[r2SCAN+D3(BJ)] zinc-blende AlP (space group F-43m), (110) surface, 15.5 Å film (remark: doubtful: it includes the strain energy of another functional's geometry): surface energy = 1.2 J/m²
[r2SCAN+D3(BJ)] KNa2Cl3 (space group Immm): formation energy = -2.2 eV per atom
[HSE06@PBE] Ge4NF4Cl (space group Cm, no. 8): calculated smallest direct gap = 3.559 eV
[DFT (PBEsol)] BaTiS2O (space group P4/mmm): volume = 19 Å³ per atom
[HSE06@PBE] monoclinic KO3Cl (space group P21/m, no. 11): calculated band gap = 7.2 eV [measured: band gap = 8.0 eV (reflection and photoemission yield spectra)]
[PBEsol+D3] InGa5P5Sb (space group P3m1), neutral Sb interstitial, 36-atom cell: calculated gap between filled and empty levels = 0.000 eV
[DFT (LDA)] InNa3 (space group I4/mmm, no. 139), (100) surface plane, 9.7 Å slab (remark: doubtful): density of states within about 0.2 eV of the Fermi level = 0.574 states/eV per atom
[DFT (r2SCAN)] InScO3 (space group R3c, no. 161): calculated band gap = 3.5 eV
[DFT (PBEsol)] Al2Ga2SiO8 (space group C2/m, no. 12), neutral Al-site vacancy (V_Al), calculated in a cell of 26 atoms: net spin moment of the cell = 3 μB, largest spin moment on one atom = 0.541 μB
[DFT (PBEsol)] GeSiO4 (space group I41md), (110) surface, 6.5 Å film: mean distance to the nearest neighbour = 1.766 Å, distance between the film's outermost nuclei = 6.194 Å, shortest distance between two atoms = 1.707 Å
[DFT (PBE)] NbW2Mo2 (space group C2/m), (100) surface, 6.5 Å film: mean distance to the nearest neighbour = 2.645 Å, distance between the film's outermost nuclei = 4.936 Å, shortest distance between two atoms = 2.631 Å
[DFT (PBE)] AlFeF5 (space group Immm, no. 71), (100) surface plane, 3.6 Å slab: electron affinity = 4.8 eV
[DFT (PBE)] NiAuSn2 (space group P-3m1), (11-20) surface, 4.2 Å film: surface energy = 0.7 J/m²
[DFT (LDA)] arsenic, 2D slab (remark: doubtful: the cell's symmetry or starting geometry may have kept it from a lower structure): electron affinity = 4.1 eV
[optB86b-vdW] Pb2Sn2Si4C5Ge3 (space group Pm, no. 6) (remark: doubtful: it includes the strain energy of another functional's geometry): energy of mixing from Sn4Si4C5Ge3 and Pb4Si4C5Ge3 in the Pm structure = -18.04 meV/atom
[DFT (r2SCAN)] Mo3WSe2Te6, neutral W on the Te site (W_Te) (site 3 of 6) in a sheet, 24-atom simulation cell, with respect to the elemental phases (remark: doubtful: it includes the strain energy of another functional's geometry): formation energy = 3.9 eV